Calculations on wurtzite GaN (P63mc) with r²SCAN yield a volume of 11.4 Å³/atom. Experiment gives it a volume of 11.52 Å³/atom (diffraction). Calculations on HfZr2CN2 (P3m1) with PET-OMAD-S (machine-learned potential) yield a volume of 12.0 Å³/atom. With PBE+D3(BJ), we obtain for K2NaCl3 (I4/mmm) (-3% biaxial strain in the (001) plane) a volume of 26.5 Å³/atom. Calculations on EuGaO3 (C2/m) with GGA-PBEsol yield a volume of 13.7 Å³/atom. Calculations on zinc-blende CdS with r²SCAN yield a volume of 25.5 Å³/atom. Measurements on it find a volume of 24.81 Å³/atom (diffraction). With GGA-PBE, we obtain for Fe (Fm-3m, #225) (remark: doubtful) a volume of 10.3 Å³/atom. In experiments on Fe (Im-3m), the volume is 11.78 Å³/atom (298 K, diffraction). Calculations on vacancy-ordered double perovskite Cs2SnBr6 with r²SCAN yield a volume of 36.7 Å³/atom. With GGA-PBEsol, we obtain for TaNb2VO10 (Amm2, #38) a volume of 16.3 Å³/atom. With GGA-PBEsol, we obtain for PdNiSn2 (Pmc21) (-3% uniaxial strain along [010]) a volume of 17.6 Å³/atom. Calculations on Ga8As5Sb3 (Cm, #8) (+1.5% uniaxial strain parallel to [001]) with PET-OMAD-S (machine-learned potential) yield a volume of 25.0 Å³/atom. Calculations on BaCuZrO4 (I4mm, #107) with GGA-PBE yield a volume of 13.8 Å³/atom. With PET-OMat-S (machine-learned potential), we obtain for Zr3TiO8 (C222, #21) a volume of 13.9 Å³/atom. With r²SCAN, we obtain for TiGeSi2O8 (Immm) a volume of 8.8 Å³/atom. Calculations on Hf4ZrNbN6 (P3m1, #156) ((0001) plane strained biaxially by -1.5%) with GGA-PBE yield a volume of 11.4 Å³/atom. With CHGNet 0.3.0+D3(BJ) (machine-learned potential), we obtain for SnCdO2 (P4mm, #99) (at 3 GPa) a volume of 14.5 Å³/atom. Calculations on Zr3Si3N8 (P-6, #174) with GGA-PBEsol yield a volume of 13.5 Å³/atom.